Calculated properties

Calculations on orthorhombic iron(III) oxychloride (FeOCl) [Pmmn] with r2SCAN+rVV10 yield a computed E_g of 1.27 eV. In experiments on it, the band gap is 1.9 eV.
Calculations on tetragonal NdTiGe [P4/nmm] with DFT-PBE yield a volume of 22.7 Å^3/atom. In experiments on it, the volume is 22.06 Å³/atom (diffraction).
Calculations on triclinic FeNbI6 [P1] with r2SCAN+U+rVV10 yield a ρ of 5.18 g/cm3 and an energy above the lowest-energy combination of other phases of 24 meV/atom.
With r2SCAN+rVV10, we obtain for monoclinic KFe3O6 [C2/m] a ρ of 3.59 g/cm3 and an E_coh per atom of 4.84 eV atom⁻¹.
With DFT-HSE06, we obtain for tetragonal dicesium manganese tetrachloride (Cs2MnCl4) [I4/mmm] a redshift of the HSE06 gap E_g upon FM alignment of the moments of 0.93 eV and a HSE06 band gap E_g for ferromagnetic ordering of 4.42 eV.
With DFT-r2SCAN, we obtain for tetragonal HgTcF6 [P4/m] a ρ of 4.78 g/cm3, an energy above the lowest-energy combination of other phases of 44 meV/atom and an E_coh per atom of 3.57 eV atom⁻¹.
With DFT-HSE06, we obtain for monoclinic AlSbI6 [C2/m] a computed E_g of 2.68 eV.
Calculations on PbSiO4 [I41/amd] with DFT-r2SCAN yield a compression modulus of 165 GPa.